Formula & Symmetry & System & Method & Remark & Result & experiment \\
\hline
CS$_2$ & P4$_2$/mnm & biaxially strained by +1.5% in the (001) plane & rVV10 & doubtful & m$_h$* (harmonic average over directions) 1.178 m0 & - \\
TlLi$_2$BiCl$_6$ & R-3 & 2 GPa & SCAN0 & - & computed minimum direct energy gap 4.900 eV & - \\
PdAg$_2$F$_5$ & C2/m & - & SevenNet-l3i5 (machine-learned potential) & - & formation energy per atom -1.21 eV/atom & - \\
cubic inverse perovskite Sr$_3$SiO & - & - & HSE06 hybrid DFT & - & computed minimum direct energy gap 0.310 eV & Sr3SiO (Pnma): optical gap 0.84 eV (from a Tauc plot for a direct gap, at room temperature, by diffuse reflectance, on a pressed powder) \\
orthorhombic Co2NiIrAl4 & Pmm2 & - & PBEsol+SOC & - & near-Fermi-level density of states (DOS, window half-width ≈ 0.2 eV) 0.524 states/eV per atom; highest spin magnetic moment among all atomic sites 0.362 μB; maximum magnitude of the site-projected orbital moment 0.020 μB & - \\
BaPtHgGa$_2$ & I-4m2 & - & HSE06 hybrid DFT & - & computed energy band gap 0.00 eV & - \\
CsRbNaAs & P6$_3$mc & - & HSE06 hybrid DFT & - & average volume per atom 39.3 A^3/atom & - \\
Hf$_4$TiAl$_3$ & Fmmm & - & r2SCAN meta-GGA & - & a-axis lattice constant 6.157 Å; lattice parameter b 7.930 Å; unit cell dimension c 12.36 Å; ρ 9.275 g/cc; ⟨d$_{NN}$⟩ 2.925 Å; shortest Ti nearest-neighbour distance 2.948 Å & - \\